First-principles data

ordered GaP₀.₂₅As₀.₅Sb₀.₂₅ in P4̄2m, no. 111 by GFN1-xTB (tight binding) (remark: without LO-TO splitting) => maximum zone-center phonon frequency (no LO-TO splitting) 280 cm^-1
HgBe₃Te₄ in P4̄3m, no. 215, +1.5% (110) biaxial strain by r²SCAN => mass per unit volume 5.862 g/cm³, average nearest-neighbor distance 2.532 Å, shortest Hg–neighbor distance in the first coordination shell 2.763 Å, maximum first-shell Hg–neighbour separation r_max 2.767 Å, perpendicular strain ε_⊥ along the (110) normal -0.951 %
B5P2AsBi2 in C2 by PBEsol => atomic volume 14.9 A^3/atom
Zn₂Ir₂La in I4/mmm, no. 139 by HSE06 (remark: doubtful: it includes the strain energy of another functional's geometry) => formation enthalpy -0.45 eV atom⁻¹
Mg5CdZn2O8 in P4/mmm by MACE-MPA-0 (machine-learned potential) (remark: without LO-TO splitting) => maximum zone-center phonon frequency (no LO-TO splitting) 567 cm^-1
YScAu2Ge2 in P3m1, +1.6% biaxial strain in the (0001) plane by PBEsol (remark: without LO-TO splitting) => maximum zone-center phonon frequency (no LO-TO splitting) 232 cm^-1
Pb2CdSnTe4 in P4mm, -1.6% biaxial strain in the (110) plane by r²SCAN => atomic volume 31.7 A^3/atom
HfAu3S4 in P-43m by mBEEF => formation enthalpy -0.48 eV atom⁻¹
Ca2Bi2AlBO8 in Cm by PBEsol => maximum zone-centre vibrational frequency of the computational cell 1206 cm^-1
Nb3CN2 in P-62m by WC => D(E) averaged from about 0.2 eV below to about 0.2 eV above E_F 0.440 states/eV per atom
AlSiSe in R3̄m, no. 166 by r2SCAN+rVV10 (remark: doubtful) => lattice thermal conductivity parallel to c (300 K) 2.311 W/mK
SiCl₃ in R3̄, no. 148, at 6 GPa by r2SCAN+D3(BJ) => min. optical phonon freq. at Γ (imag. as negative) 65.21 cm^-1
Ag2ZnSiS4 in I-4, +1.6% uniaxial strain along [110], other dimensions held by r2SCAN+D3(BJ)-ATM => strain energy 1.729 meV per atom, uniaxial normal stress (compression negative) 1.675 GPa
In4GaP5 in I-4 by HSE06 => calculated direct gap E_g,dir 1.594 eV; vs experiment: Ga0.2In0.8P (alloy, F-43m): band gap 1.54 eV (single crystal, 300 K, direct, absorption)
ZnAg₂AsS₄ in I4̄2m, no. 121, cell parameters taken from Cu₂ZnAsS₄ by r2SCAN+SOC => calculated energy band gap 0.00 eV
Be₂TeO in Cmmm, no. 65 by LDA => formation enthalpy -1.26 eV atom⁻¹
ordered Sr₁.₅Ca₀.₅N₂H in P1, no. 1 by PBEsol => atomic volume 16.6 A^3/atom
Ni2CuGa3 in P-3m1 by LDA => D(E) averaged from about 0.2 eV below to about 0.2 eV above E_F 0.288 states/eV per atom
Sn₂CuPd₃ in P4/mmm, no. 123 by PBEsol => elastic constant C33 182.9 GPa, elastic constant C44 30.93 GPa, orientationally averaged unscreened plasma frequency 5.899 eV, unscreened plasma energy in the basal plane 6.124 eV, ħω_p,c 5.421 eV, product of resistivity and electron mean free path, averaged over directions 10.15 10⁻¹⁶ Ω m²
W in P6/mmm by PBEsol => min. optical phonon freq. at Γ (imag. as negative) -205.9 cm^-1
Co₉TiTa₂ in P3̄m1, no. 164, +1.5% (0001) biaxial strain by PET-MAD-S 1.6 (machine-learned potential) => strain energy 7.998 meV per atom, average in-plane stress (tensile positive) 7.233 GPa
Sr2Ca2AsS2Cl in Imm2 by PET-MAD-S 1.6 (machine-learned potential) => Voigt–Reuss–Hill shear modulus 32.08 GPa, Hill Young's modulus E_H 78.29 GPa, Poisson's ratio (Hill) 0.220, aggregate compressional wave velocity V_P 5.176 km s⁻¹, v_t (polycrystal) 3.100 km s⁻¹, elastic Debye temperature θ_D 341.5 K
Mg₄IrPdLa₂ in Amm2, no. 38, cell parameters taken from La₂PdIrIn₄ by vdW-DF-cx => D(E) averaged from about 0.2 eV below to about 0.2 eV above E_F 0.689 states/eV per atom
manganese metatitanate-I by vdW-DF2 => magnetic moment per atom 0.00 μ_B/atom
In₅NP₂As₂ in R3m, no. 160, -1.6% (0001) biaxial strain by PBEsol (remark: without LO-TO splitting) => maximum zone-center phonon frequency (no LO-TO splitting) 501 cm^-1
alpha-quartz silicon(IV) oxide in P3₂21, no. 154, +1.5% uniaxial strain parallel to [0001] by PBEsol => atomic volume 13.0 A^3/atom; vs experiment: unstrained SiO2 (P3221): volume 12.58 Å³/atom (298 K, diffraction)
Sc2NiSb in Amm2 by PET-OMat-S (machine-learned potential) => formation enthalpy -0.65 eV atom⁻¹
Li2Ba2ZrS5 in C2/m by HSE06 => calculated direct gap E_g,dir 2.221 eV
Ni₄CoFeTa₂ in Cmmm, no. 65 by r²SCAN => D(E) averaged from about 0.4 eV below to about 0.4 eV above E_F 0.603 states/eV per atom, spin polarisation in the vicinity of the Fermi level -48.73 %, maximum zone-centre vibrational frequency of the computational cell 273.0 cm^-1, largest atomic spin magnetic moment 2.171 μ_B
SnCdAg₂Te₄ in I4̄2m, no. 121 by HSE06 => atomic volume 34.1 A^3/atom
K₃TeH in Pm3̄m, no. 221 by r²SCAN => calculated energy band gap 3.51 eV
Ag2GeS2Se in Cmc21 by r²SCAN => formation enthalpy -0.29 eV atom⁻¹